{"formula": "(010) gamma-AlH3 surface", "case": "3.7 Å film", "xc": "DFT (PBEsol)", "distance between the film's outermost nuclei [Å]": 2.401, "shortest distance between two atoms [Å]": 1.596}
{"formula": "ordered In0.75Ga0.25P", "sg": "Amm2", "case": "Ti-on-In substitution (site 2 of 2), 1 in 12", "xc": "HSE06 hybrid DFT", "remark": "doubtful", "calculated widest gap near the Fermi level [eV]": 1.207, "experiment": "In0.75Ga0.25P (P63mc): band gap 1.6 eV (nanostructure, 10 K, photoluminescence assigned to band-to-band emission)"}
{"formula": "(001) B1 AgCl surface", "case": "8.4 Å film", "xc": "DFT (PBEsol)", "ionization energy [eV]": 5.6, "experiment": "AgCl (Fm-3m): ionisation energy 6 eV (photoemission threshold)"}
{"formula": "Ag2CuAl2", "sg": "Immm", "xc": "EAM (force field)", "remark": "doubtful: it relaxed to a cell whose proportions differ from the given one's by over 8%", "lowest optical phonon at the zone centre (negative if imaginary) [cm⁻¹]": 60.89}
{"formula": "(0001) hcp Ni surface", "sg": "P6_3/mmc", "case": "12.3 Å film", "xc": "DFT (PBEsol)", "remark": "doubtful: it includes the strain energy of another functional's geometry", "surface energy [J/m2]": 2.2, "experiment": "Ni (Fm-3m): mean surface energy 1.94 J/m² (at melting point, in vacuum, zero creep)"}
{"formula": "(11-20) InAu2Bi surface", "sg": "P-6m2", "case": "4.4 Å film", "xc": "DFT (PBEsol)", "surface energy [J/m2]": 0.7}
{"formula": "corundum-type Ga2O3", "xc": "HSE06@PBE", "calculated smallest direct gap [eV]": 4.173, "experiment": "smallest direct gap 5.3 eV (α (corundum))"}
{"formula": "ordered Si0.5Ge0.375Sn0.125", "sg": "P3m1", "case": "Al-on-Si substitution (next to 4 Si), 6.25% Al", "xc": "DFT-LDA", "density of states within about 0.4 eV of the Fermi level [states/eV per atom]": 0.093}
{"formula": "(100) TaAs2 surface", "sg": "C2/m", "case": "16.2 Å film", "xc": "r2SCAN meta-GGA", "work function [eV]": 5.0}
{"formula": "YScFe4", "sg": "F-43m", "xc": "DFT (PBEsol)", "density of states within about 0.4 eV of the Fermi level [states/eV per atom]": 0.907, "spin polarisation near the Fermi level [%]": -7.53, "largest spin moment on one atom [μB]": 1.610}
{"formula": "ZrO2", "sg": "Pca21", "case": "(100) surface, 7.9 Å film", "xc": "r²SCAN0", "ionization energy [eV]": 9.0}
{"formula": "L12 ScPd3", "sg": "Pm-3m", "case": "Sn-on-Pd substitution, 1 in 24", "xc": "DFT (PBE)", "remark": "doubtful: it includes the strain energy of another functional's geometry", "substitution energy [eV]": -0.8}